{"compound": "KLi2VSe4 (potassium lithium vanadium selenide)", "space_group": "#121", "method": "HSE06", "E_form [eV per atom]": -1.08}
{"compound": "LuScSe2 (lutetium scandium selenide)", "space_group": "#166", "method": "PET-MAD-S 1.6 (machine-learned potential)", "bulk modulus B_0 [GPa]": 86}
{"compound": "Pd5Ga", "space_group": "P-62m", "method": "r²SCAN", "crystal density [g cm⁻³]": 11.29, "average nearest-neighbor distance [Å]": 2.730, "a [Å]": 4.760, "c [Å]": 4.510, "⟨d_NN⟩ (Ga site, 12-fold coordination) [Å]": 2.747}
{"compound": "HgInBr (mercury indium bromide)", "space_group": "#216", "method": "vdW-DF2", "direction-averaged hole mass m_h (harmonic mean) [mₑ]": 0.338}
{"compound": "Sc2O2BrI", "space_group": "#99", "method": "rev-vdW-DF2", "C33 [GPa]": 34.50, "C44 [GPa]": 7.15, "Poisson's ratio (Voigt–Reuss–Hill average)": 0.265}
{"compound": "TiVB4", "space_group": "Immm", "method": "optB88-vdW", "calculated VBM–CBM gap [eV]": 0.00}
{"compound": "Sn4S3Te", "space_group": "#12", "method": "PET-OMAD-S (machine-learned potential)", "bulk modulus B_0 [GPa]": 53}
{"compound": "ruthenium", "system": "+1% axial strain in the [1-100] direction", "method": "HSE06", "remark": "without LO-TO splitting", "top zone-centre optical mode [1/cm]": 260}
{"compound": "β-Sn", "space_group": "I41/amd", "method": "PET-MAD-S 1.6 (machine-learned potential)", "lowest optical phonon frequency at Γ (imaginary shown as negative) [1/cm]": 40.62}
{"compound": "BiSbTe5", "space_group": "#8", "method": "PET-MAD-S 1.6+D3(BJ) (machine-learned potential)", "remark": "without LO-TO splitting", "top zone-centre optical mode [1/cm]": 179}
{"compound": "Al2TaC3 (aluminum tantalum carbide)", "space_group": "#164", "system": "-1% biaxial strain parallel to (10-10)", "method": "HSE06", "remark": "without LO-TO splitting", "top zone-centre optical mode [1/cm]": 715}
{"compound": "gallium vanadate", "space_group": "#63", "method": "SCAN+rVV10", "remark": "doubtful", "electron effective mass [mₑ]": 3.30}
{"compound": "Zn2Mg2STe3", "space_group": "#25", "system": "+2% axial strain in the [100] direction", "method": "PBEsol+U", "cell volume per atom [Å3/atom]": 27.7}
{"compound": "RuNb5CN5", "space_group": "#156", "method": "PET-OMat-S (machine-learned potential)", "remark": "without LO-TO splitting", "top zone-centre optical mode [1/cm]": 665}
{"compound": "Ca-Zn-Al compound CaZnAl", "space_group": "#12", "method": "r2SCAN+SOC", "calculated VBM–CBM gap [eV]": 0.00}
{"compound": "2H-MoTe2", "space_group": "P63/mmc", "system": "-1% uniaxial strain along [0001]", "method": "r2SCAN+rVV10", "strain energy per atom [meV per atom]": 0.430, "stress along the uniaxial loading direction (positive for tension) [GPa]": -0.455}
{"compound": "Sr-Ag-Ga-Sn compound SrAg2GaSn", "space_group": "#5", "method": "HSE06", "calculated VBM–CBM gap [eV]": 0.00}
{"compound": "InTi4C2As", "space_group": "#187", "method": "PET-OMAD-S (machine-learned potential)", "cell volume per atom [Å3/atom]": 13.8}
{"compound": "CaCd2Sb2", "space_group": "P-3m1", "method": "r²SCAN", "remark": "doubtful", "static ε_r": 23.0}
{"compound": "face-centered tetragonal indium", "system": "-1.5% biaxial strain parallel to (100)", "method": "PBEsol", "cell volume per atom [Å3/atom]": 25.2, "measured": "unstrained In (I4/mmm): volume = 26.02 Å³/atom (diffraction)"}
{"compound": "Ag2CoAl3", "space_group": "P4/mmm", "method": "PET-OMat-S (machine-learned potential)", "polycrystalline shear modulus in the Voigt-Reuss-Hill approximation [GPa]": 27.02, "Hill Young's modulus E_H [GPa]": 74.51, "C11 [GPa]": 152.7, "C12 [GPa]": 85.67, "C13 [GPa]": 93.46, "C33 [GPa]": 100.2}
{"compound": "Ru-Ni compound Ru5Ni", "space_group": "#187", "system": "+3.6% axial strain in the [1-100] direction", "method": "PET-OMat-S (machine-learned potential)", "remark": "without LO-TO splitting", "top zone-centre optical mode [1/cm]": 261}
{"compound": "trimanganese silicide", "space_group": "#221", "method": "LDA", "DOS within ~0.2 eV of E_F [states/eV per atom]": 1.180, "avg. Fermi velocity v_F [10⁵ m/s]": 1.779, "DOS spin polarization near E_F [%]": 62.65, "maximum atom-resolved spin moment [μ_B]": 1.614, "measured": "Mn3Si (DO3, Fm-3m): ordered moment = 1.7 μB (for Mn, B site, neutron diffraction)"}
{"compound": "V-Cr-Co-Al compound V2CrCo6Al3", "space_group": "#71", "method": "r²SCAN", "cell volume per atom [Å3/atom]": 11.6}
{"compound": "Al4PAs3", "space_group": "R3m", "system": "-1% biaxial strain in the (0001) plane", "method": "PBEsol", "remark": "without LO-TO splitting", "top zone-centre optical mode [1/cm]": 436}
{"compound": "Ag2K2SeTe", "space_group": "#187", "method": "r2SCAN0", "calculated E_g^dir [eV]": 1.685}
{"compound": "Zr3NiO (zirconium nickel oxide)", "space_group": "#63", "system": "+2% biaxial strain parallel to (001)", "method": "MACE-MPA-0 (machine-learned potential)", "strain energy per atom [meV per atom]": 7.507, "average in-plane stress (σ_xx + σ_yy)/2 (tensile > 0) [GPa]": 3.599}
{"compound": "NbOIBr", "space_group": "#1", "method": "SevenNet-l3i5+D3(BJ) (machine-learned potential)", "E_form [eV per atom]": -1.55}
{"compound": "Cs2KAu3Br6 (cesium potassium gold bromide)", "space_group": "#12", "method": "PBEsol", "one-third of the trace of the high-frequency dielectric tensor": 2.462, "n_∞ (orientational average)": 1.569}
{"compound": "Al3P2As", "space_group": "#156", "system": "+1.5% axial strain in the [1-100] direction", "method": "r²SCAN", "mean lateral strain ε_lat [%]": -0.361}
{"compound": "Lu-Cu-Au compound Lu2CuAu", "space_group": "#225", "system": "lattice fixed to that of Y2CuAu", "method": "HSE06", "calculated VBM–CBM gap [eV]": 0.00}
{"compound": "spinel magnesium orthogermanate", "system": "+2% biaxial strain parallel to (001)", "method": "PBEsol", "static ε_r": 9.1}